Simulation summary

r²SCAN predicts that Rb$_2$MgZn$_3$F$_{12}$ (space group R-3m) has a V/N of 14.8 Å³/atom.

r2SCAN+rVV10 predicts that Fr$_2$LiGdBr$_6$ (space group Fm-3m) has a V/N of 33.9 Å³/atom.

r2SCAN+U+rVV10 predicts that ZnInVCl$_6$ (space group C2) has a V/N of 25.8 Å³/atom.

r²SCAN gives HoRhGe$_2$ (space group Immm) a V/N of 18.6 Å³/atom.

r²SCAN gives MgIr (space group C2/m) a V/N of 15.3 Å³/atom.

r²SCAN gives CoNiRhPt (space group I-4m2) a V/N of 12.9 Å³/atom.

r2SCAN+rVV10 gives Cs$_2$In$_6$Ge$_3$Te$_{14}$ (space group P-3m1) a V/N of 37.6 Å³/atom. In experiments on it, the volume is 37.08 Å³/atom (293 K, diffraction).

r²SCAN gives La$_2$Pd$_5$Al$_3$ (space group Ibam) a V/N of 19.5 Å³/atom.

r²SCAN predicts that La$_2$PdPtSn$_4$ (space group Pm) has a V/N of 25.3 Å³/atom.

r²SCAN gives Sc$_4$Rh$_2$In$_5$ (space group P2/m) a V/N of 21.1 Å³/atom.

r2SCAN+rVV10 gives HgS (space group P63/m) a V/N of 30.7 Å³/atom. Measurements on HgS (F-43m) find a volume of 25.05 Å³/atom (diffraction).

r2SCAN+rVV10 gives FrTl$_2$IF$_2$ (space group P2$_1$/m) a V/N of 31.0 Å³/atom.

r²SCAN gives BaZn$_2$(BO$_3$)$_2$ (space group P-1) a V/N of 13.4 Å³/atom. In experiments on BaZn2(BO3)2 (P212121), the volume is 12.63 Å³/atom (diffraction).

r²SCAN predicts that Mo$_3$Al$_4$Si$_2$ (space group C2) has a V/N of 14.5 Å³/atom.

r2SCAN+U gives CuMgP2O7 (space group C2) a V/N of 10.7 Å³/atom.

r²SCAN gives Ca$_2$Rh$_3$Ir$_2$B$_4$ (space group Fmmm) a V/N of 13.7 Å³/atom.